Formula, Space group, Case, Functional, Remark, Result, expt.
orthorhombic Cs2TeOF4, Cmcm, -, r²SCAN, -, lattice parameter along the a axis 6.700 Å; b lattice parameter 14.48 Å; cell parameter along the c axis 7.232 Å, "a = 6.695, b = 14.64, c = 7.171 Å (diffraction, on the paper's own axes)"
orthorhombic ZnCdSeTe, Pmn21, "Cu substitutional on Zn (Cu(Zn)), 1/8 substitution", r²SCAN, -, lattice parameter along the a axis 4.254 Å; b lattice parameter 8.738 Å; cell parameter along the c axis 6.054 Å; average distance from the dopant site to its 4 nearest neighbors 2.484 Å; relative change in mean atomic volume -0.943 %, -
In5AlP4Sb2, P3m1, -, r²SCAN, -, lattice parameter along the a axis 4.271 Å; cell parameter along the c axis 21.08 Å, -
tetragonal Mo6VTa, P4/mmm, "Nb substitutional on Ta (Nb(Ta)), 1/4 substitution", r²SCAN, -, lattice parameter along the a axis 4.449 Å; cell parameter along the c axis 6.295 Å; average distance from the dopant site to its 8 nearest neighbors 2.739 Å; relative change in mean atomic volume 0.018 %, -
orthorhombic Zn5MnZr6, Immm, -, r²SCAN, -, lattice parameter along the a axis 4.674 Å; b lattice parameter 6.621 Å; cell parameter along the c axis 13.95 Å; density ρ 7.150 g/cm^3; average nearest-neighbor distance 2.818 Å; average distance from Zr to its 14 nearest neighbors 3.049 Å, -
L12 Co3V, -, "Nb substitutional on vanadium (Nb(V)), 1/8 substitution", r²SCAN, -, lattice parameter along the a axis 3.493 Å; average distance from the dopant site to its 12 nearest neighbors 2.518 Å; relative change in mean atomic volume 1.454 %, -
monoclinic MnLaF5, C2/c, "Fe substitutional on Mn (Fe(Mn)), 1/4 substitution", HSE, not the ground state, lattice parameter along the a axis 9.485 Å; b lattice parameter 6.975 Å; cell parameter along the c axis 8.048 Å; average distance from the dopant site to its 6 nearest neighbors 2.094 Å; relative change in mean atomic volume -0.693 %, -
Ir2Ti2Mg, -, "thin (101)-oriented layer, approximately 11 Å thick, indexed in the unit cell of the ordered structure", GGA-PBEsol, -, lattice parameter along the a axis 7.424 Å; b lattice parameter 7.977 Å; average nearest-neighbor distance 2.567 Å; z_max − z_min of the atomic positions 9.979 Å, -
trigonal ThNa2F6, P321, "O substitutional on F (O(F)) (3-fold site), 1/18 substitution", HSE, -, lattice parameter along the a axis 6.045 Å; cell parameter along the c axis 3.847 Å; average distance from the dopant site to its 3 nearest neighbors 2.413 Å; relative change in mean atomic volume 0.751 %, -
hexagonal RuY3Mg7, P63/mmc, "Ta substitutional on Y (Ta(Y)), 1/12 substitution", r²SCAN, -, lattice parameter along the a axis 10.15 Å; cell parameter along the c axis 6.014 Å; average distance from the dopant site to its 2 nearest neighbors 2.452 Å; relative change in mean atomic volume -1.649 %, -
cubic IrBaCsH6, F-43m, "Pd substitutional on Ir (Pd(Ir)), 1/8 substitution", r²SCAN, -, lattice parameter along the a axis 8.385 Å; average distance from the dopant site to its 6 nearest neighbors 1.676 Å; relative change in mean atomic volume 0.253 %, -
monoclinic Ge5Si2C9, Pm, "Li substitutional on Si (Li(Si)) (next to 1 C), 12.5% Li doping", GGA-PBEsol, -, lattice parameter along the a axis 5.975 Å; b lattice parameter 2.794 Å; cell parameter along the c axis 11.07 Å; d_avg (doped site to nearest atom) 1.974 Å; relative change in mean atomic volume -0.224 %, -
Ca2MgRh2, P4/mbm, -, r²SCAN, -, lattice parameter along the a axis 6.992 Å; cell parameter along the c axis 4.345 Å; density ρ 4.851 g/cm^3; average nearest-neighbor distance 2.761 Å; smallest interatomic separation 2.605 Å, -
trigonal strontium nitride hydride, P-3m1, -, GGA-PBEsol, -, lattice parameter along the a axis 3.690 Å; cell parameter along the c axis 6.465 Å; density ρ 4.144 g/cm^3; average nearest-neighbor distance 2.613 Å; average distance from Sr to its 6 nearest neighbors 2.680 Å, -
Sr2Pt3Sn, R-3m, "La substituting for Sr, 1 in 8", r²SCAN, -, lattice parameter along the a axis 5.793 Å; cell parameter along the c axis 13.26 Å; average distance from the dopant site to its 16 nearest neighbors 3.348 Å; relative change in mean atomic volume -0.047 %, -
hexagonal GaTi4SiC2, P-6m2, -, r²SCAN, -, lattice parameter along the a axis 3.062 Å; cell parameter along the c axis 13.06 Å, -
tetragonal AlGaNP, P-4m2, "C substitutional on N (C(N)), 1/8 substitution", r²SCAN, -, lattice parameter along the a axis 3.472 Å; cell parameter along the c axis 10.08 Å; average distance from the dopant site to its 4 nearest neighbors 1.998 Å; relative change in mean atomic volume 0.383 %, -
tetragonal Ga2AgSe4, P-42m, -, r²SCAN, -, lattice parameter along the a axis 5.314 Å; cell parameter along the c axis 6.316 Å, -
hexagonal AlYCO, P63mc, "As substitutional on C (As(C)), 1/8 substitution", r²SCAN, -, lattice parameter along the a axis 3.501 Å; cell parameter along the c axis 10.43 Å; average distance from the dopant site to its 3 nearest neighbors 2.407 Å; relative change in mean atomic volume 3.419 %, -
orthorhombic FeNa2Se2, Ibam, -, HSE, not the ground state, lattice parameter along the a axis 6.747 Å; b lattice parameter 12.00 Å; cell parameter along the c axis 5.758 Å, -
rhombohedral Ga2InB2P5, R3m, "As substitutional on P (As(P)) (site 5 of 5), 1/15 substitution", r²SCAN, -, lattice parameter along the a axis 3.665 Å; cell parameter along the c axis 46.08 Å; d_avg (doped site to nearest atom) 2.046 Å; relative change in mean atomic volume 0.759 %, -
orthorhombic GaInSc2N4, Pmmm, "P substitutional on N (P(N)) (next to 2 In and 4 Sc), 1/16 substitution", r²SCAN, -, lattice parameter along the a axis 3.191 Å; b lattice parameter 4.564 Å; cell parameter along the c axis 6.456 Å; average distance from the dopant site to its 6 nearest neighbors 2.438 Å; relative change in mean atomic volume 4.437 %, -
MgAgCu, P4/nmm, -, r²SCAN, -, lattice parameter along the a axis 3.076 Å; cell parameter along the c axis 10.02 Å; density ρ 6.856 g/cm^3; average nearest-neighbor distance 2.681 Å; smallest interatomic separation 2.476 Å, -
NbSe5, -, "I substitutional on Se (I(Se)) (next to 1 Nb and 2 Se) in a sheet, 1/30 substitution", GGA-PBEsol, -, lattice parameter along the a axis 3.471 Å; b lattice parameter 12.80 Å; z_max − z_min of the atomic positions 4.370 Å; average distance from the dopant site to its 3 nearest neighbors 3.068 Å; areal strain based on area per atom 3.242 %, -